Ta3Br7 (Cmce): theory against experiment

### Volume
| source | value | notes |
|---|---|---|
| r²SCAN+rVV10 | 27.06 Å³/atom | calculated |
| lab | 26.80 Å³/atom | diffraction |